Calculated properties

Al1 Hf1 O6 Sr2 [Fm$\bar{3}$m, #225]; PBEsol; Poisson's ratio (Hill): 0.267; isotropic aggregate V$_P$: 6.648 km/s; aggregate shear-wave velocity V$_S$: 3.748 km/s; Debye temperature derived from elastic moduli: 538.4 K
C3 Hf1 Ta2 V1 [R3m, #160]; PBEsol; V/N: 11.9 Å³ per atom
Ba1 Zn1 [P4/mmm, #123]; BEEF-vdW; DOS within ~0.4 eV of E$_F$: 0.884 states/eV per atom; energy relative to the CsCl-type phase: -0.92 meV per atom
C5 Si3 W2 [P3m1, #156]; MACE-MPA-0 (machine-learned potential); elastic constant C$_{44}$: 85.50 GPa; Poisson's ratio (Hill): 0.269; isotropic aggregate V$_P$: 6.588 km/s; aggregate shear-wave velocity V$_S$: 3.703 km/s; Debye temperature derived from elastic moduli: 545.4 K
Cu2 Sc3 Zn3 [P$\bar{6}$2m, #189]; rev-vdW-DF2 (remark: doubtful: it includes the strain energy of another functional's geometry); ΔH$_f$: -0.32 eV per atom
Cd3 Mg1 Pd2 [P6/mmm, #191]; HSEsol; elastic constant C$_{33}$: 190.6 GPa; elastic constant C$_{44}$: 36.68 GPa; Poisson's ratio (Hill): 0.355; isotropic aggregate V$_P$: 3.951 km/s; aggregate shear-wave velocity V$_S$: 1.871 km/s; Debye temperature derived from elastic moduli: 232.2 K
B1 S1 [Fmm2, #42]; r2SCAN+D3(BJ); V/N: 13.7 Å³ per atom
Ca1 Cs1 H4 Rb1 [I4mm, #107]; PBEsol; lowest optical phonon frequency at Γ (imaginary shown as negative): 53.91 cm-1; relative permittivity ε$_r$ (electronic contribution, averaged over directions): 3.269; zero-frequency electronic refractive index (directional average): 1.808; optical birefringence (extraordinary minus ordinary): -0.018
AgAuCu2Sn8 [I4/mmm]; PBEsol; DOS within ~0.4 eV of E$_F$: 0.443 states/eV per atom
Co2 Mo2 W1 [I4mm, #107]; r2SCAN+rVV10; V/N: 13.6 Å³ per atom
ScAu2Al [Fm-3m]; HISS; calculated band gap E$_g$: 0.00 eV [observed: band gap 0 eV (a metal, no gap)]
Ca1 Mg1 Te2 [P4/mmm, #123]; vdW-DF3-opt1 (remark: without LO-TO splitting); highest phonon wavenumber at q = 0 (without LO–TO splitting): 203 cm-1
Pt2Se3Te [P3m1], +1% uniaxial strain along [1-100]; rVV10; DOS within ~0.2 eV of E$_F$: 0.325 states/eV per atom; E$_{strain}$: 0.748 meV per atom; uniaxial stress σ (positive in tension): 1.057 GPa
As6 B7 N1 [R3, #146]; PET-OMat-S (machine-learned potential); shear modulus (VRH average): 132.2 GPa; VRH Young's modulus: 305.2 GPa; elastic constant C$_{11}$: 329.8 GPa; elastic constant C$_{12}$: 60.28 GPa; elastic constant C$_{13}$: 46.61 GPa; elastic constant C$_{33}$: 358.1 GPa
O8 Si1 Sn6 [F$\bar{4}$3m, #216]; rVV10; V/N: 19.1 Å³ per atom [observed: O8 Si1 Sn6 (P63mc): volume 18.77 Å³/atom (diffraction)]
Al1 Ga2 Ir3 [P4/mmm, #123], -0.75% (001) biaxial strain; HSE06; calculated band gap E$_g$: 0.00 eV
Be1 O2 [Pa$\bar{3}$, #205]; PBEsol; shear modulus (VRH average): 169.4 GPa; VRH Young's modulus: 401.9 GPa; elastic constant C$_{11}$: 363.8 GPa; elastic constant C$_{12}$: 138.8 GPa; elastic constant C$_{44}$: 222.8 GPa
Au1 Pt1 Ti1 [P4/nmm, #129]; N12; ΔH$_f$: -0.67 eV per atom
F1 Rb3 Te1 [Pm$\bar{3}$m, #221]; r2SCAN0; calculated band gap E$_g$: 4.02 eV
CaBi [P63/mmc], -0.8% biaxial strain in the (0001) plane; PET-OMat-S (machine-learned potential) (remark: without LO-TO splitting); highest phonon wavenumber at q = 0 (without LO–TO splitting): 176 cm-1
Co1 Cu4 Fe1 Ta2 [Cmmm, #65]; PBEsol+DMFT; maximum PM-phase persistent d-shell moment: 0.141 μB; largest instantaneous d-shell moment m$_{inst}$: 1.727 μB; QP mass enhancement: 1.095
Al1 Se1 Ti1 [P4/nmm, #129], in the unit cell of ZrAlSe; MACE-MPA-0 (machine-learned potential); lowest optical phonon frequency at Γ (imaginary shown as negative): 101.2 cm-1
Br6 Ir1 Li1 Na2 [P$\bar{3}$m1, #164]; rev-vdW-DF2; calculated band gap E$_g$: 1.48 eV
Mg2SbN [R-3m]; HSE06; lowest optical phonon frequency at Γ (imaginary shown as negative): 51.83 cm-1